{"compound": "langbeinite Tl₂Cd₂(SO₄)₃", "method": "HSEsol", "unit cell dimension a [Å]": 10.371, "expt.": "a = 10.421 Å (295 K, diffraction)"}